Simulation summary

| Compound | Symmetry | System | Theory | Remark | Result | measured |
|---|---|---|---|---|---|---|
| intermetallic VPd2Ni | P4/mmm | - | PBEsol+SOC | - | electronic density of states near the Fermi level (within about 0.2 eV) 1.331 states/eV per atom | - |
| alpha-cristobalite O2Si | P41212 | +1% equibiaxial strain in (001) | r2SCAN meta-GGA | - | calculated lowest direct bandgap 6.273 eV | unstrained O2Si (P42/mnm): optical gap 8.75 eV (single crystal, 290 K, optical absorption threshold) |
| ordered K0.5Na0.5BaBr3 | R3 | - | DFT-LDA | - | calculated lowest direct bandgap 4.397 eV | - |
| intermetallic CoPt2Al4 | R-3m | +1.2% equibiaxial strain in (0001) | r2SCAN meta-GGA | - | electronic density of states near the Fermi level (within about 0.2 eV) 0.157 states/eV per atom; strain-induced change in total energy 4.338 meV per atom; ⟨σ_∥⟩ (tension positive) 3.951 GPa | - |
| intermetallic TiTaMg2 | P4/mmm | at the lattice parameters of TiTaIn2 | r2SCAN+rVV10 | - | magnetic moment per atom 0.3 μB/atom | - |
| ScZn2NiB (scandium zinc nickel boride) | P4/mmm | - | SevenNet-0 (machine-learned potential) | - | atomic volume 13 Å³ per atom | - |
| BiLaO2Se | I4mm | - | r2SCAN meta-GGA | - | static dielectric constant κ 42 | - |
| MgAuZn2Se4 (magnesium gold zinc selenide) | I-42m | - | GGA-PBEsol | without LO-TO splitting | top zone-centre optical mode 286 cm^-1 | - |
| TaCu2Al | P4mm | - | rSCAN | - | formation enthalpy -0.1 eV atom⁻¹ | - |
| Ca2AlTaO6 (calcium aluminum tantalum oxide) | R-3 | - | DD-r2SCANH | - | calculated lowest direct bandgap 7.012 eV | - |
| Rb2AuI (rubidium gold iodide) | R-3m | - | GGA-PBEsol | - | c33 14.37 GPa; c44 9.02 GPa; Poisson's ratio from the Hill-averaged bulk and shear moduli 0.299; longitudinal wave velocity of the polycrystalline aggregate 1.963 km s⁻¹; transverse wave speed c_T in a polycrystalline solid 1.052 km s⁻¹; Θ_D (elastic) 98.58 K | - |
| intermetallic YHfInAl | P4mm | - | GGA-PBEsol | - | c33 127.9 GPa; c44 73.07 GPa; Poisson's ratio from the Hill-averaged bulk and shear moduli 0.271; longitudinal wave velocity of the polycrystalline aggregate 4.304 km s⁻¹; transverse wave speed c_T in a polycrystalline solid 2.412 km s⁻¹; Θ_D (elastic) 287.6 K | - |